Formula & Space group & Case & Method & Remark & Result & measured \\
\hline
Co5Pd & P-3m1 & - & DFT-r2SCAN & - & calculated VBM–CBM gap 0.0 eV & - \\
wurtzite-derived zinc silicon nitride & - & +1.6% equibiaxial strain in (010) & MACE-MPA-0 (machine-learned potential) & - & volume 11 Å³ per atom & - \\
ScTaSbP & P63mc & - & DFT-PBEsol & - & mass density 8.165 g cm⁻³; average nearest-neighbour interatomic distance 2.580 Å & - \\
Fe2Co3Ni3 & P4mm & - & EAM (force field) & without LO-TO splitting & highest-frequency Γ mode without LO–TO splitting 310 cm^-1 & - \\
cubic SrRuO3 & Pm-3m & at 12 GPa & DFT-PBEsol & not the ground state & total magnetic moment per atom 0.2 Bohr magnetons per atom & SrRuO3 (perovskite) at ambient pressure: saturation moment per atom 0.32 μB (approximate, ground state) \\
Al2SbP & R3m & Pm-type order, 50% pairs of dissimilar atoms & PBEsol+D3(BJ) & doubtful: it includes the strain energy of another functional's geometry & relative energy vs. R3m ordering 0.011 meV per atom & - \\
TiPtSi2 & Pmn21 & - & DFT-PBE & - & average DOS within approximately ±0.2 eV of the Fermi level 0.374 states/eV per atom & - \\
Sc2LaAlO6 & R3 & - & DFT-PBEsol & - & E_f -3.4 eV/atom & - \\
WReS4 & P-6m2 & at 4.5 GPa & optB88-vdW & - & total magnetic moment per atom 0.0 Bohr magnetons per atom & - \\
ilmenite cadmium titanate & - & - & DFT-PBEsol & - & volume 12 Å³ per atom & volume 11.85 Å³/atom (diffraction) \\
HfZrTi2Si8 & Cm & +0.5% equibiaxial strain in (001) & PET-OMAD-S (machine-learned potential) & - & volume 15 Å³ per atom & - \\
Pb2BiTaO6 & Pmm2 & - & LAK & - & calculated minimum vertical band gap 1.914 eV & - \\
ScCu2 & I4/mmm & at 10 GPa & RPBE & - & average DOS within approximately ±0.2 eV of the Fermi level 0.380 states/eV per atom; average Fermi velocity 5.054 10⁵ m/s & - \\
GeSi2N4 & Pm & +1.2% biaxial strain in the (100) plane & DFT-PBE & - & maximum first-shell bond length around nitrogen 1.859 Å; relative change in the (100) interplanar spacing -0.904 % & - \\
Mg2Cu & Fddd & +2% uniaxial strain along [010] & DFT-r2SCAN & - & volume 18 Å³ per atom & unstrained Mg2Cu (Fddd): volume 18.22 Å³/atom (diffraction) \\
MgCd2HgTe4 & Cm & - & GLLB-SC & - & harmonic mean of the directional hole effective masses 0.222 mₑ & - \\
LaOCl (lanthanum oxychloride) & - & two-dimensional crystal & DFT-PBE & - & average two-dimensional elastic modulus E_2D 89.21 N/m & - \\
SnSi3 & P-4m2 & - & DFT-PBEsol & without LO-TO splitting & highest-frequency Γ mode without LO–TO splitting 455 cm^-1 & - \\
Hg2AsCl & P3m1 & - & LAK & - & calculated VBM–CBM gap 0.0 eV & - \\
TiMoRh3Co3 & P4mm & - & DFT-PBEsol & without LO-TO splitting & highest-frequency Γ mode without LO–TO splitting 266 cm^-1 & - \\
Ga2AlSbAs2 & P3m1 & - & PET-OMat-S (machine-learned potential) & - & lowest optical phonon frequency at Γ (imaginary shown as negative) 46.29 cm^-1 & - \\
NaSmS2 & P4/mmm & -2.4% equibiaxial strain in (001) & DFT-PBE & - & calculated VBM–CBM gap 0.0 eV & - \\
In4AlSbAs4 & Cm & - & SevenNet-l3i5 (machine-learned potential) & - & E_f -0.2 eV/atom & - \\
BiAs3Se2Te4 & Imm2 & - & DFT-PBEsol & - & E_f 0.0 eV/atom & - \\